Calculated properties

1. cubic sodium iodide (NaI) (space group Fm3̄m): optB86b-vdW (remark: without LO-TO splitting) top optical phonon 121 cm⁻¹ [expt.: NaI (Fm-3m): highest zone-centre phonon 115 cm⁻¹ (film, far-infrared transmission)]
2. corundum-type Mg₄Ta₂O₉ (space group P3̄c1): r2SCAN+rVV10 (remark: without LO-TO splitting) top optical phonon 822 cm⁻¹ [expt.: highest zone-centre phonon 823 cm⁻¹ (powder, 84 K, Raman scattering)]